Simulation summary

formula; symmetry; case; lab value; functional; remark; result
NiRu₂Mo; P4/mmm; uniaxial strain ∥ [100]: -0.8%; -; r2SCAN meta-GGA; -; "c 3.668 Å; theoretical density 11.20 g/cc; avg. NN distance rNN 2.634 Å; shortest center-to-vertex distance in the Mo coordination polyhedron 2.634 Å; longest Mo–neighbour distance in the first coordination sphere 2.686 Å; mean ε_trans 0.254 %"
Sr2MnNbO6; Fm-3m; -; -; r2SCAN meta-GGA; -; cell volume per atom 12 A^3/atom
ZnGa2GeO6; R3; -; -; SevenNet-l3i5+D3(BJ) (machine-learned potential); -; lowest Γ-point phonon frequency excluding acoustic modes (imaginary reported as negative) 122.1 cm^-1
L1₂-ordered AgPt₃; -; uniaxial strain ∥ [111]: +1.5%; unstrained AgPt3 (Pm-3m): volume = 14.83 Å³/atom (diffraction); DFT (PBEsol); -; cell volume per atom 15 A^3/atom
In3AlAs2Sb2; P3m1; -; -; r2SCAN meta-GGA; -; ΔEf -0.3 eV/atom
SnIrCoMg; F4̄3m; (110)-plane biaxial strain: -1.5%; -; HLE17; -; net magnetic moment μ 0.2 μB/atom
CrMgRbCl₆; P312; -; -; HSE06 hybrid DFT; doubtful: two programs disagree under PBEsol; hole effective mass (harmonic mean over directions) 4.015 m_0
MoCsSeO₆; P312; using the CsMoTeO₆ cell parameters; -; r2SCAN meta-GGA; -; near-Fermi-level density of states (DOS, window half-width ≈ 0.2 eV) 0.168 states/eV per atom